LuHgIn2 [P4/mmm] by DFT (r2SCAN) → magnetization M 0.00 Bohr magnetons per atom
CaAgSb [Pnma] by a calculation of effective masses (r²SCAN on HSE06's structure, without spin-orbit coupling) → minimum eigenvalue of the hole effective-mass tensor 0.09 m₀, mh* along the heaviest direction 0.70 m₀, vertical energy spacing from the valence band edge to the next band below 0.30 eV, minimum energy separation to the next conduction band for states near the CBM 0.00 eV, minimum energy spacing between the highest and second-highest valence bands near the band edge 0.23 eV, larger of mean me* and mean mh* at the r²SCAN level 0.54 m₀ [observed: hole mass = 0.5 m_e (polycrystal, 323 K, Seebeck and Hall data)]
Ca2OF2 [P-3m1] by hybrid DFT (HSE06) → calculated Eg^dir 6.35 eV
ScTh2TaO8 [P2] by DFT (r2SCAN) → calculated Eg^dir 4.39 eV
neodymium dititanate [P-1] by r²SCAN, of the electrons alone, at long wavelengths → RI 2.277, linear birefringence 0.123
Pt3Ga5Si [P3m1] by r²SCAN, from the optical spectrum → Drude plasma frequency 6.85 eV
vacancy-ordered double perovskite cesium hafnium bromide by DD-r²SCANH with spin-orbit coupling → calculated bandgap energy 5.81 eV
K2Bi2Ta2WO12 [Pc] by hybrid DFT (HSE06) → calculated Eg^dir 2.54 eV
beta-sodium gallate by hybrid DFT (HSE06) → calculated Eg^dir 4.69 eV
ZrSCl [P3m1] by r²SCAN+rVV10 → crystallographic density Dx 3.96 g/cc, energy relative to competing phases 171 meV/atom, atomisation energy per atom 5.27 eV atom⁻¹, density of states at the Fermi energy 0.61 per eV per atom
Ti3Sn4Ge2F24 [P21/c] by rev-vdW-DF2 → V/N 14.8 Å³ per atom
Ga2Se5 [P21] by the Wannier-Mott model (on r²SCAN's masses and permittivity) → Wannier exciton Bohr radius aX 10.5 Å, Eb (Wannier-Mott) 0.101 eV
LiAsP2O7 [P21/c] by DFT (r2SCAN) → calculated bandgap energy 5.11 eV
CsAs [P-62m] by r²SCAN+rVV10 → crystallographic density Dx 4.01 g/cc, energy relative to competing phases 151 meV/atom, atomisation energy per atom 2.39 eV atom⁻¹
stannite Cu2CdSiTe4 [I-42m], temperature: 600, doping: 20 by a constant relaxation time in r²SCAN → Seebeck coefficient at 600 K and an electron concentration of 10²⁰ cm⁻³ in the constant relaxation time approximation -120 μV K⁻¹, thermopower at 600 K for hole doping of 10²⁰ cm⁻³ within the constant scattering time approximation 244 μV K⁻¹
Zr2BiN [P63/mmc] by r²SCAN+rVV10 → V/N 18.1 Å³ per atom